First-principles data

G0W0 from r2SCAN predicts that 6H-Ba3SrTa2O9 (gap: G0W0, wavelength: 233, thickness: 500) has a one-shot GW gap E_g to which the spectrum is adjusted of 6.40 eV.
DFT-HSE06 predicts that K2LiAlH3F3 (R-3m) has a theoretical energy band gap of 4.56 eV.
DFT-PBEsol predicts that tetragonal Ir2TaGa (I4/mmm) has a ρ_calc of 17.80 g cm⁻³ and a DOS(E_F) of 0.23 per eV per atom.
r2SCAN+rVV10 predicts that LuHf2Ru3Si3 (Ama2) has a net spin moment of 0.00 μB per atom.
DFT-r2SCAN gives tetragonal Sc2MgOs (P4/mmm) a net spin moment of 0.00 μB per atom.
DFT-HSE06 gives orthorhombic antimony selenobromide (Pnma) an E_form of -0.47 eV atom⁻¹.
DFT-r2SCAN gives rhombohedral LiSbN2 (R-3m) a theoretical energy band gap of 2.56 eV.
DFT-r2SCAN gives tetragonal TlScBr2F2 (P4/mmm) a theoretical minimum direct energy gap of 3.78 eV.
DFT-r2SCAN predicts that orthorhombic LaTe2O5Cl (Amm2) has an ε_elec from r2SCAN of 4.54.
DFT-r2SCAN predicts that monoclinic ruthenium tetraphosphide has an average volume per atom of 15.5 A^3/atom. As measured, RuP4 (P-1) has a volume of 15.44 Å³/atom (diffraction).
DFT-HSE06 gives tetragonal Ba4BiAsO (I4mm) a theoretical energy band gap of 1.12 eV.
DD-RSH-CAM with spin-orbit coupling gives 3R-zinc indium sulfide a theoretical energy band gap of 1.47 eV. As measured, it has a band gap of 2.86 eV (single crystal, optical absorption at room temperature).